Simulation summary

At the PET-OMat-S (machine-learned potential) level, monoclinic SnPb4S2Se3 (Cm, no. 8) shows a volume of 28.4 Å3/atom.

According to PBEsol, alpha-Sn (Fd-3m, no. 227) has a volume of 35.0 Å3/atom. Experimentally, it has a volume of 34.19 Å³/atom (diffraction).

At the r2SCAN level, Ni5Pd3B4 (Cm) shows a volume of 10.5 Å3/atom.

According to PBEsol, tetragonal V6CrFe intermetallic (P4/mmm, no. 123) has a volume of 12.2 Å3/atom.

At the MACE-MPA-0 (machine-learned potential) level, trigonal yttrium iridium oxide (YIr2O6) (P-31m, no. 162) (remark: not the ground state) shows a volume of 12.7 Å3/atom.

At the r2SCAN level, tetragonal Ta5Ga3 intermetallic (I4/mcm, no. 140) shows a volume of 16.6 Å3/atom.

At the r2SCAN level, tetragonal Y6Au4AlGa intermetallic (I4/mmm, no. 139) shows a volume of 23.1 Å3/atom.

At the PBEsol level, Co3NiCu2 (Pm) shows a volume of 10.7 Å3/atom.

According to r2SCAN, IrRh3Co4Al8 (P4/mmm) (remark: doubtful) has a volume of 12.4 Å3/atom.

According to PBEsol, tetragonal BaCuBi intermetallic (I4_1md, no. 109) has a volume of 29.5 Å3/atom. Experimentally, BaCuBi (P63/mmc) has a volume of 30.43 Å³/atom (diffraction).

According to HSE06, orthorhombic ordered PbSe0.6Te0.4 (Immm, no. 71) has a volume of 31.5 Å3/atom.

At the r2SCAN level, Ba4Ag3Al (Pmm2) shows a volume of 36.8 Å3/atom.

According to optPBE-vdW, orthorhombic Cu2BeGeSe4 (Amm2, no. 38) has a volume of 21.4 Å3/atom.

At the r2SCAN level, Rh3Cu (P-6m2) shows a volume of 13.3 Å3/atom.

According to BEEF-vdW, monoclinic In4Pd4AgZnAu2 (Cm, no. 8) has a volume of 18.4 Å3/atom.

According to HSE06, orthorhombic CaCs2ClI3 (Immm, no. 71) has a volume of 47.2 Å3/atom.